Computed values

With r2SCAN, we obtain for L12 trinickel aluminide a N(E) within ~0.2 eV of E_F of 0.555 states/eV per atom, an average Fermi velocity of 3.164 10⁵ m/s, a DOS spin polarization near E_F of -62.70 % and a highest spin moment of any atom of 0.343 Bohr magnetons. Experiment gives it an ordered moment of 0.075 μB (cubic Cu3Au type (L1_2), for Ni, magnetisation).
Calculations on HfTaWMo (space group Pm) (on the lattice of TiTaWMo) with PBEsol yield a N(E) within ~0.2 eV of E_F of 0.915 states/eV per atom, an average Fermi velocity of 4.698 10⁵ m/s, a Drude ħω_p (rms average over x, y and z) of 7.062 eV and an orientationally averaged ρλ figure of merit of 6.221 10⁻¹⁶ Ω m².